Compound, Space group, Case, Method, Remark, Result, lab value
orthorhombic Li3Cl2At, "Imm2, No. 44", "biaxial ε∥ = -2.4%, (001) plane", r²SCAN, -, longest distance from Li to its first shell of neighbours 2.410 Å; strain normal to the (001) plane 4.138 %, -
Ir2Co5NiGe4, Fmm2, -, HSE06, doubtful: the cell isn't fully relaxed, net magnetic moment 0.69 μB per atom, -
TiPd2Sn, P4/mmm, -, r²SCAN, -, density 9.261 g/cm³; mean distance to the nearest neighbour 2.750 Å; lattice constant a 3.366 Å; lattice constant c 6.005 Å; mean distance from the Sn site to its 14 nearest neighbours 3.049 Å, -
TaCu2Zn3, P4/mmm, -, GGA-PBEsol, -, bulk modulus 151 GPa, -
Mo2PtNi, P4/mmm, -, r2SCAN+rVV10, -, "Drude plasma energy (mean over directions) 5.639 eV; Drude plasma energy (in the basal plane) 5.669 eV; Drude plasma energy (along c) 5.581 eV; resistivity times mean free path, ρλ (mean over directions) 8.565 10⁻¹⁶ Ω m²; resistivity times mean free path, ρλ (in the basal plane) 8.709 10⁻¹⁶ Ω m²; resistivity times mean free path, ρλ (along c) 8.289 10⁻¹⁶ Ω m²", -
rhombohedral LuAuF6, "R-3, No. 148", using the YAuF6 cell parameters, GGA-PBEsol, without LO-TO splitting, highest zone-center phonon frequency 559 cm⁻¹, -
monoclinic LaHfN2I, "P21/m, No. 11", at a pressure of 2 GPa, HSE06, -, lowest optical phonon at the zone centre (negative if imaginary) 50.11 cm⁻¹, -
tetragonal Cs2MgI4, "I4/mmm, No. 139", -, GW (G₀W₀@HSE06), -, computed band gap 4.88 eV, -
hexagonal ZnO, "P63mc, No. 186", -, HSE06, -, computed band gap 2.45 eV, "ZnO (wurtzite, P63mc): band gap 3.4 eV (300 K)"
tetragonal CdSO4, "I-4, No. 82", -, MS2, -, volume 17.5 Å³ per atom, CdSO4 (Pmn21): volume 12.12 Å³/atom (diffraction)
rhombohedral InBNP, "R3m, No. 160", -, SCAN+rVV10, -, computed band gap 0.29 eV, -
cubic CaMg2La, "Fm-3m, No. 225", -, r²SCAN, -, volume 31.4 Å³ per atom, -
montroydite (HgO), Pnma, +2% biaxial strain in the (001) plane, HSE06+D3, -, computed band gap 2.58 eV, "unstrained HgO (Pnma): band gap 2.19 eV (powder, photoconductivity)"
cubic W3Te, "Pm-3n, No. 223", -, PET-OMAD-S (machine-learned potential), without LO-TO splitting, highest zone-center phonon frequency 219 cm⁻¹, -
monoclinic Cd4Hg2Se2TeS3, "C2, No. 5", -, Stillinger-Weber (force field), without LO-TO splitting, highest zone-center phonon frequency 356 cm⁻¹, -
orthorhombic WP2, -, -, r²SCAN, -, "density of states within about 0.2 eV of the Fermi level 0.166 states/eV per atom; Drude plasma energy (mean over directions) 2.371 eV; resistivity times mean free path, ρλ (mean over directions) 41.42 10⁻¹⁶ Ω m²", -